* rhombohedral Pb4Sn3S5Se2 [R3m], biaxially strained by -1% in the (0001) plane: DFT-PBE average volume per atom 26.7 Å³ per atom
* wurtzite ZnSe, biaxially strained by +3% in the (0001) plane: DFT-PBE average volume per atom 24.5 Å³ per atom [expt.: unstrained ZnSe (P63mc): volume = 22.39 Å³/atom (diffraction)]
* HgBe4SSe4 [Imm2]: r²SCANh theoretical minimum vertical band gap 2.646 eV
* ZrTi3N4 [Pm-3m]: revPBE average volume per atom 10.5 Å³ per atom